Calculated properties

Crystal	Symmetry	Case	measured	Method	Cell volume per atom [Å3/atom]
Cd4ZnS3Se2	R3m, No. 160	-	-	r²SCAN	25.5
LiPtAl2	Fm-3m, No. 225	-	volume 13.44 Å³/atom (diffraction)	MS0	13.7
normal spinel magnesium orthostannate	-	-	-	GGA-PBEsol	11.3
Zr3TiO8	P-43m, No. 215	(001) in-plane biaxial strain of -1.6%	-	SevenNet-l3i5 (machine-learned potential)	11.1
hexagonal-diamond germanium	-	-	Ge (Fd-3m): volume 22.64 Å³/atom (298 K, diffraction)	rSCAN	23.0
Bi6S2Se2Te5	C2/m, No. 12	-	-	r2SCAN+D3(BJ)	32.2
SrNiP	P-6m2, No. 187	-	-	HISS	19.6
Pd3In	R-3m, No. 166	-	-	GGA-PBEsol	15.6
CaCu2O3	Cmmm, No. 65	-	-	HSE12	11.9
YMoC2	P6_3/mmc, No. 194	-	-	HSE12+SOC	12.2
Pd2Au2Sn	I4/mmm, No. 139	-	-	r2SCAN+SOC	17.0
Cs2SiCl5Br	I4mm, No. 107	-	-	PBEsol+D3	29.3
ScRh2NiB	P4/mmm	+1.5% biaxial strain in the (110) plane	-	MACE-MPA-0 (machine-learned potential)	13.5
AuSnSb	P3m1, No. 156	-	-	HSE	24.9
IrSn2	Fm-3m, No. 225	-	volume 21.22 Å³/atom (diffraction)	HSE	21.2
NiPtH6	R-3, No. 148	-	-	SevenNet-l3i5 (machine-learned potential)	8.1
NbPtSi	P4/nmm, No. 129	-	NbPtSi (Pnma): volume 15.00 Å³/atom (diffraction)	HSE	15.3
barium yttrium oxide	Fd-3m, No. 227	-	-	BEEF-vdW	18.1
HfPtSe3Te	P3m1, No. 156	(0001) in-plane biaxial strain of -0.75%	-	HSE06+D3(BJ)	22.8
bismuth niobate	C2/c, No. 15	(001) in-plane biaxial strain of +2%	unstrained BiNbO4 (P-1): volume 13.55 Å³/atom (diffraction)	HSE	13.4
MoCo	P4/mmm, No. 123	(001) in-plane biaxial strain of -1%	-	PET-OMat-S (machine-learned potential)	12.8
phosphorus trifluoride	Ama2, No. 40	1.5 GPa	-	PBEsol+D3(BJ)	13.2
Ga3AlPAs3	Pmm2	-	-	HSE	22.3
delafossite PdCoO2	R-3m, No. 166	7.5 GPa	-	DFT-LDA	9.5